Calculated properties

ilmenite MgSnO3 by PBEsol0 -> calculated energy gap 5.1 eV; vs observed: MgSnO3 (phase not stated): optical gap 3.38 eV (film, direct allowed, spray-deposited from 1:1 Mg:Sn solution, annealed at 500 C, Tauc plot)
HfSn2O6 (I4/mmm, no. 139) by GW (G0W0 from PBEsol) -> calculated energy gap 1.7 eV
W3Mo5N8 (P-6m2, no. 187) by r2SCAN -> calculated energy gap 0.0 eV
Re3Te2Se2Br, sheet by revTPSS -> calculated energy gap 0.9 eV
WMoN (R3m, no. 160), pressure: 6 GPa by WC -> calculated energy gap 0.0 eV
GaAlN2 (R3m) by WC -> calculated energy gap 2.6 eV
LiLaTi2O6 (I-42m, no. 121), pressure: 4.5 GPa by PBE -> calculated energy gap 2.2 eV
Sn3SSe5 (P3m1, no. 156), under biaxial strain of +2% in the (0001) plane, other dimensions fixed by HSE06@PBE -> calculated energy gap 1.1 eV; vs observed: unstrained Sn3SSe5 (alloy, P-3m1): optical gap 1.41 eV (300 K, piezoreflectance)
Ga4Se3Te3 (Pm, no. 6) by HSE06 -> calculated energy gap 0.6 eV
SnSi5C4Ge2 (P3m1, no. 156), +1.2% strain applied along the [1-100] axis by GFN1-xTB (tight binding) -> calculated energy gap 0.0 eV
TaNb5N6 (Cm) by mBJ -> calculated energy gap 0.5 eV
ZrTaGe2 (Pmm2), at 2.5 GPa by LDA -> calculated energy gap 0.0 eV
cubic SrSnO3 (Pm-3m, no. 221) by PBEsol (remark: doubtful) -> calculated energy gap 1.4 eV; vs observed: SrSnO3 (Pnma): band gap 4.1 eV
In2AlAs2Sb (Imm2, no. 44) by PBEsol0 -> calculated energy gap 1.1 eV
ScAuGa (P6_3mc, no. 186), +0.8% equibiaxial strain in (0001) by PBE -> calculated energy gap 0.0 eV
BiSb3Se4Te2 (Pm), -1.5% biaxial strain in the (001) plane by HSEsol -> calculated energy gap 0.6 eV